Calculations on Au4Ta (space group I4/mmm) with DFT-LDA yield a calculated electronic band gap of 0.00 eV.

With SOGGA, we obtain for Ba4As2HBr (space group R-3m) ((0001) in-plane biaxial strain of +3%) a calculated electronic band gap of 1.25 eV.

With HSE, we obtain for TaPO5 (space group P4/nmm) an average volume per atom of 11.9 Å³/atom. In experiments on TaPO5 (P21/c), the volume is 14.08 Å³/atom (diffraction).

Calculations on CrTi4 (space group I4/m) ((001) in-plane biaxial strain of -1.5%) with CHGNet 0.3.0 (machine-learned potential) yield an average volume per atom of 15.8 Å³/atom.

With r²SCAN, we obtain for Ir5Mo (space group Cmmm) (P = 4 GPa) an electronic DOS in a window of about ±0.2 eV centered on the Fermi energy of 0.671 states/eV per atom.

Calculations on InB3P2Sb2 (space group P-4m2) with AM05 yield an electronic DOS in a window of about ±0.2 eV centered on the Fermi energy of 0.049 states/eV per atom.

With HSE, we obtain for BaMgBiH (space group P4/nmm) (remark: without LO-TO splitting) a highest-frequency Γ mode without LO–TO splitting of 733 cm⁻¹.

Calculations on KCsS (space group P4/nmm) with GGA-PBEsol yield a heat of formation of -1.08 eV atom⁻¹.

Calculations on Ga3InP2As2 (space group Amm2) with TPSS (remark: doubtful: it includes the strain energy of another functional's geometry) yield a heat of formation of -0.30 eV atom⁻¹.

With r2SCAN+D3(BJ), we obtain for Mg3Zn2Se5 (space group I-4m2) (remark: without LO-TO splitting) a highest-frequency Γ mode without LO–TO splitting of 351 cm⁻¹.

With GGA-PBEsol, we obtain for Ru3Zr5 (space group P4/mmm) a heat of formation of -0.47 eV atom⁻¹.

With GGA-PBEsol, we obtain for half-Heusler LiCdP (space group F-43m) (remark: without LO-TO splitting) a highest-frequency Γ mode without LO–TO splitting of 293 cm⁻¹.

Calculations on YNi2GeSb (space group Fmm2) with HSE yield an average volume per atom of 17.5 Å³/atom.

With GGA-PBEsol, we obtain for YTeCl (space group P4/nmm) a K_0 of 70 GPa.

Calculations on TiTe2 (space group Fd-3m) with HSEsol yield an electronic DOS in a window of about ±0.4 eV centered on the Fermi energy of 0.266 states/eV per atom.

Calculations on NiPtIr2 (space group I-4m2) ((001) in-plane biaxial strain of -0.75%) with AM05 yield an electronic DOS in a window of about ±0.2 eV centered on the Fermi energy of 1.131 states/eV per atom, a mean Fermi velocity ⟨v_F⟩ of 3.496 10⁵ m/s, a strain energy E_s of 2.549 meV per atom and an average of the two in-plane principal stresses (tension taken as positive) of -4.028 GPa.